NbSiAs (space group P4/nmm, No. 129) (-3% biaxial strain in (110), no Poisson relaxation) was studied in DFT-HSE06, where its calculated band-gap energy equals 0.00 eV. In experiments on unstrained NbSiAs (PbFCl type, P4/nmm), the band gap is 0 eV (a metal, no gap).

Mg4YSc3Ir2 (space group Amm2) was studied in DFT-HSE06, where its calculated band-gap energy equals 0.00 eV.

cassiterite (SnO2) was studied in GW (G₀W₀@PBEsol), where its calculated band-gap energy equals 2.51 eV. As measured, SnO2 (P42/mnm) has a band gap of 3.6 eV (bulk).

Within DFT-HSE06, RuNi (space group P4/mmm, No. 123) is found to have a calculated band-gap energy of 0.00 eV.

Within DFT-HSE06, delta-Ni2Al3 (+1.5% shear deformation between [0001] and [11-20]) is found to have a calculated band-gap energy of 0.00 eV.

ZnCdMgS3 (space group P3m1, No. 156) (-3.6% biaxial strain in (0001), no Poisson relaxation) was studied in MVS, where its calculated band-gap energy equals 2.93 eV.

BiSI (space group P3m1, No. 156) was studied in r²SCAN+D3(BJ), where its calculated band-gap energy equals 2.17 eV. In the lab, BiSI (Pnma) shows an optical gap of 1.58 eV (light polarised E perpendicular to c).

Within r²SCAN+SOC, GaCuLu (space group P63/mmc, No. 194) is found to have a calculated band-gap energy of 0.00 eV.

Ba4B2O6BrCl (space group P3m1) was studied in DFT-HSE06, where its calculated band-gap energy equals 4.86 eV.

Within HSE12s, Cu3TaTi2 (space group Pmmm, No. 47) (keeping the Ti2TaAl3 lattice) is found to have a calculated band-gap energy of 0.00 eV.

fluorite-type BaBr2 (space group Fm-3m, No. 225) was studied in r²SCAN+D3(BJ), where its calculated band-gap energy equals 5.24 eV.

CdBa2TeO6 (space group R-3, No. 148) was studied in DD-RSH-CAM, where its calculated band-gap energy equals 4.27 eV. In the lab, CdBa2TeO6 (I4/m) shows a band gap of 3.3 eV (powder, diffuse reflectance).

chalcopyrite GaAgS2 (space group I-42d, No. 122) (-4.5% biaxial strain in (001), no Poisson relaxation) was studied in DFT-HSE06, where its calculated band-gap energy equals 2.52 eV. When unstrained GaAgS2 (chalcopyrite, I-42d) is measured, the band gap is 2.7 eV (298 K).

Within DFT-PBEsol, Zn2Mg3 (space group P-3m1, No. 164) is found to have a calculated band-gap energy of 0.00 eV.

Within DFT-PBEsol, BaRbAs (space group P63/mmc, No. 194) (keeping the KBaAs lattice) is found to have a calculated band-gap energy of 0.50 eV.

Within SCAN, K2Mg2Si2O7 (space group P-31m) (at 4.5 GPa) is found to have a calculated band-gap energy of 6.37 eV.

LiTlCl2 (space group Cmcm) was studied in DFT-r2SCAN, where its calculated band-gap energy equals 3.72 eV.

Within DFT-HSE06, La2AgSn (space group Fm-3m) is found to have a calculated band-gap energy of 0.00 eV.

Within r²SCAN+rVV10, Cu3Sn (space group Immm) is found to have a calculated band-gap energy of 0.00 eV. When Cu3Sn (phase not stated) is measured, the band gap is 0 eV (a metal, no gap).

HfMoS3Te (space group P3m1) (at 4 GPa) was studied in HSEsol, where its calculated band-gap energy equals 0.00 eV.

Si4C3Ge (space group I-42m, No. 121) (+1.6% strain applied along the [001] axis) was studied in DFT-r2SCAN, where its calculated band-gap energy equals 0.31 eV.

Within HISS, Ga3InP3As (space group R3m, No. 160) is found to have a calculated band-gap energy of 1.58 eV.

C4Ge3Si3 (space group Imm2, No. 44) was studied in DFT-HSE06, where its calculated band-gap energy equals 0.00 eV.

Sn2HfSr2BaO9 (space group P3m1, No. 156) was studied in DFT-PBEsol, where its calculated band-gap energy equals 2.90 eV.

TiSr2O4 (space group Pbam, No. 55) (keeping the Sr2HfO4 lattice) was studied in evGW0@r²SCAN, where its calculated band-gap energy equals 4.94 eV. Measurements on unstrained TiSr2O4 (I4/mmm) find a band gap of 3.52 eV (powder, 295 K, diffuse reflectance).

Within HLE16, LiZrPtTl (space group F-43m) is found to have a calculated band-gap energy of 0.65 eV.

Within RS-DDH, Na2K2SeTe (space group P4mm, No. 99) is found to have a calculated band-gap energy of 3.51 eV.

Within HSEsol, Zn4SeS3F4 (space group P1, No. 1) is found to have a calculated band-gap energy of 3.04 eV.

In2YRbF6 (space group R3, No. 146) (at 6 GPa) was studied in DFT-HSE06, where its calculated band-gap energy equals 4.03 eV.

Within HSE03, FePt2Ni (space group P4/mmm) is found to have a calculated band-gap energy of 0.00 eV.

CuRh3Ir (space group Cm, No. 8) was studied in DFT (LDA), where its calculated band-gap energy equals 0.00 eV.

Within DFT-HSE06, ScSbF6 (space group C2/m) is found to have a calculated band-gap energy of 5.75 eV.